N₄Sc₂SeSi₂ (space group Pmn2₁) / r2SCAN+rVV10 / V/N: 13.2 A^3/atom
Li4Mn8Fe3AlO16 (space group P-4m2) / r2SCAN+U / V/N: 12.1 A^3/atom
Be₂N₆Si₃Zn (space group C2) / r²SCAN / V/N: 9.0 A^3/atom
BiSc₃Te₆ (space group P2₁/m) / r2SCAN+rVV10 / V/N: 31.7 A^3/atom
As₃AuSiSn₂ (space group Pc) / r2SCAN+rVV10 / V/N: 23.9 A^3/atom
Mn2Hf3MoN3 (space group P4/nmm) / r²SCAN / V/N: 12.7 A^3/atom
Au₂SiTe₅W (space group P1̄) / r2SCAN+rVV10 / V/N: 27.2 A^3/atom
AlCrGa₂Ru₄ (space group I4mm) / r²SCAN / V/N: 13.4 A^3/atom
CoFe₄Nb₂Zr (space group R3m) / r²SCAN / V/N: 14.4 A^3/atom
GeSe₃ (space group Cc) / r2SCAN+rVV10 / V/N: 30.6 A^3/atom
Ti3Co2NiCuIn (space group Pmm2) / r²SCAN / V/N: 14.0 A^3/atom
Ba3Sn3Bi4 (space group I-43d) / r²SCAN / V/N: 37.7 A^3/atom
AsLiMo₂S₃ (space group Pm) / r2SCAN+rVV10 / V/N: 18.8 A^3/atom
olivine LiMnO₄P / r2SCAN+U / V/N: 10.8 A^3/atom; vs experiment: volume 10.81 Å³/atom (diffraction)
Bi₂FeMoO₇ (space group P4₁) / r2SCAN+rVV10 / V/N: 13.1 A^3/atom
Ge₃Ta₂Zr (space group Pbam) / r²SCAN / V/N: 17.8 A^3/atom
N₂Nb₅ (space group P312) / r²SCAN / V/N: 14.3 A^3/atom
Ga₂GeMgN₄ (space group Pc) / r²SCAN / V/N: 11.5 A^3/atom
FeIn2Se3S (space group P21/m) / r2SCAN+rVV10 / V/N: 25.3 A^3/atom
BaLa₂O₁₂Re₄ (space group Amm2) / HSE / V/N: 13.1 A^3/atom
MgSb4Te4 (space group R3m) / r2SCAN+rVV10 / V/N: 32.3 A^3/atom
BiPoONF2 (space group Pmm2) / r²SCAN / V/N: 15.0 A^3/atom
K₂Si₄Sr (space group P2₁3) / r²SCAN / V/N: 29.7 A^3/atom
NaCuNi3O8 (space group P63/mmc) / r2SCAN+U / V/N: 11.9 A^3/atom